According to PET-MAD-S 1.6 (machine-learned potential), ordered Mg0.5Hg0.5Te in Pmn2_1 (at 1 GPa) has an average volume per atom of 34 Å³ per atom.
According to HSE06+D3(BJ), NbSe2 in P63/mmc has an average volume per atom of 20 Å³ per atom. In experiments on NbSe2 (P-6m2), the volume is 21.56 Å³/atom (diffraction).
According to r²SCANh, In2Ga2AlAs5 in Imm2 has an average volume per atom of 25 Å³ per atom.
At the DFT (r2SCAN) level, MoRh2Al in P4/mmm shows an average volume per atom of 14 Å³ per atom.
According to DFT (r2SCAN), NbPtAl2 in P4/mmm has an average volume per atom of 16 Å³ per atom.
According to hybrid DFT (HSE06), Ba2MgIn3 in Cm (+1.5% biaxial strain in the (001) plane) has an average volume per atom of 34 Å³ per atom.
According to r²SCAN+rVV10, BaCaBiTaO6 in Cm has an average volume per atom of 15 Å³ per atom.
At the DFT (r2SCAN) level, Ta2Mo4CrWN4 in I4mm shows an average volume per atom of 12 Å³ per atom.